{"compound": "Rb3OCl", "space_group": "Pnma", "method": "r2SCAN+rVV10", "calculated smallest direct gap [eV]": 1.94}
{"compound": "ZnMn2(PO4)2·H2O", "space_group": "P21/c", "method": "HSE06 hybrid DFT", "calculated smallest direct gap [eV]": 4.79}
{"compound": "FeNbO3F", "space_group": "P21/m", "method": "HSE06 hybrid DFT", "calculated smallest direct gap [eV]": 2.78}
{"compound": "Cs2ReBrCl5", "space_group": "I4mm", "method": "HSE06 hybrid DFT", "calculated smallest direct gap [eV]": 3.07}
{"compound": "NaLiMn2Br6", "space_group": "R3", "method": "HSE06 hybrid DFT", "calculated smallest direct gap [eV]": 4.90}
{"compound": "Li6Np2O7", "space_group": "P-1", "method": "HSE06 hybrid DFT", "calculated smallest direct gap [eV]": 3.49}
{"compound": "C15H18NOP", "space_group": "P21", "method": "HSE06 hybrid DFT", "calculated smallest direct gap [eV]": 4.13, "calculated Eg^SOC [eV]": 4.06}
{"compound": "Na8CeO6", "space_group": "R-3", "method": "r2SCAN meta-GGA", "calculated smallest direct gap [eV]": 2.71}
{"compound": "RbSc2Cl6", "space_group": "C2/m", "method": "HSE06 hybrid DFT", "calculated smallest direct gap [eV]": 1.67}
{"compound": "Rb2CuI2Cl2", "space_group": "Cmce", "method": "HSE06 hybrid DFT", "calculated smallest direct gap [eV]": 1.95, "calculated Eg^SOC [eV]": 1.90}
{"compound": "α-cesium fluorosulfite", "method": "HSE06 hybrid DFT", "calculated smallest direct gap [eV]": 6.20, "calculated Eg^SOC [eV]": 6.18}
{"compound": "monoclinic double perovskite Lu2NiMnO6", "method": "HSE06 hybrid DFT", "calculated smallest direct gap [eV]": 3.39, "measured": "band gap = 1.56 eV (UV-visible absorption)"}
{"compound": "NdYBr3", "space_group": "C2/m", "method": "HSE06 hybrid DFT", "remark": "4f levels left out", "calculated smallest direct gap [eV]": 1.16}
{"compound": "VSb2Se4", "space_group": "C2/m", "method": "HSE06 hybrid DFT", "calculated smallest direct gap [eV]": 1.24}
{"compound": "LiAgV2O4F4", "space_group": "P2/c", "method": "HSE06 hybrid DFT", "calculated smallest direct gap [eV]": 3.18, "calculated Eg^SOC [eV]": 3.13}
{"compound": "BaSm2Sc2O7", "space_group": "P42/mnm", "method": "HSE06 hybrid DFT", "remark": "4f levels left out", "calculated smallest direct gap [eV]": 5.29}
{"compound": "KAg2AsSe3S", "space_group": "Cm", "method": "HSE06 hybrid DFT", "calculated smallest direct gap [eV]": 1.52, "calculated Eg^SOC [eV]": 1.26}
{"compound": "BaSr4Au2O8", "space_group": "I4/mmm", "method": "HSE06 hybrid DFT", "calculated smallest direct gap [eV]": 3.02, "calculated Eg^SOC [eV]": 2.97, "calculated spin-orbit-corrected direct band-gap energy [eV]": 2.97}
{"compound": "C16H16Br2O4S2", "space_group": "C2/c", "method": "HSE06 hybrid DFT", "calculated smallest direct gap [eV]": 4.66, "calculated Eg^SOC [eV]": 4.63}
{"compound": "Ba3ZnIr2O9", "space_group": "P63/mmc", "method": "HSE06 hybrid DFT", "calculated smallest direct gap [eV]": 1.01}
{"compound": "Rb3AcSc2Te6", "space_group": "C2/m", "method": "r2SCAN+rVV10", "calculated smallest direct gap [eV]": 2.00, "calculated Eg^SOC [eV]": 1.22}
{"compound": "K2Os3WO12", "space_group": "Cm", "method": "HSE06 hybrid DFT", "calculated smallest direct gap [eV]": 0.83}
{"compound": "LaAuOSe", "space_group": "Cmme", "method": "GW (G₀W₀@r2SCAN)", "calculated smallest direct gap [eV]": 2.09, "Z_VBM": 0.78, "Z factor at the conduction band edge": 0.80, "calculated Eg^SOC [eV]": 1.65, "calculated spin-orbit-corrected direct band-gap energy [eV]": 1.92}
{"compound": "SrGa4Se7", "space_group": "Pmn21", "method": "HSE06 hybrid DFT", "calculated smallest direct gap [eV]": 2.77, "calculated Eg^SOC [eV]": 2.71}
{"compound": "Li3Rh3GeO8", "space_group": "R-3m", "method": "r2SCAN meta-GGA", "calculated smallest direct gap [eV]": 1.75}
{"compound": "Tl4SnS4", "space_group": "P21/c", "method": "HSE06 hybrid DFT", "calculated smallest direct gap [eV]": 2.24, "calculated Eg^SOC [eV]": 1.98, "calculated spin-orbit-corrected direct band-gap energy [eV]": 2.09, "measured": "band gap = 2.0 eV, band gap = 1.31 eV"}
{"compound": "Ra2Sc2O5", "space_group": "Pbam", "method": "HSE06 hybrid DFT", "calculated smallest direct gap [eV]": 4.21, "calculated Eg^SOC [eV]": 4.00, "calculated spin-orbit-corrected direct band-gap energy [eV]": 4.20}
{"compound": "lanthanum indate", "space_group": "P63/mmc", "method": "HSE06 hybrid DFT", "calculated smallest direct gap [eV]": 3.94, "calculated Eg^SOC [eV]": 3.63}
{"compound": "C5H9NO2PbS", "space_group": "P21", "method": "HSE06 hybrid DFT", "calculated smallest direct gap [eV]": 4.39, "calculated Eg^SOC [eV]": 3.70, "calculated spin-orbit-corrected direct band-gap energy [eV]": 3.78}
{"compound": "Rb2GeCl5F", "space_group": "I4mm", "method": "r2SCAN+rVV10", "calculated smallest direct gap [eV]": 2.82}
{"compound": "LiMnIrO6", "space_group": "C2", "method": "HSE06 hybrid DFT", "calculated smallest direct gap [eV]": 0.84}
{"compound": "Na2BeGeSe4", "space_group": "I-4", "method": "HSE06 hybrid DFT", "calculated smallest direct gap [eV]": 2.98, "calculated Eg^SOC [eV]": 2.91}